Compound & Space group & Method & Remark & Atomic volume [Å³/atom] & experimental value \\
\hline
MgV2O6 & C2/m & r2SCAN & doubtful: this method may have relaxed the cell to another structure than the given one & 12.9 & volume 11.28 Å³/atom (diffraction) \\
stannite Ag$_{2}$CdGeSe$_{4}$ & - & r2SCAN & - & 26.4 & - \\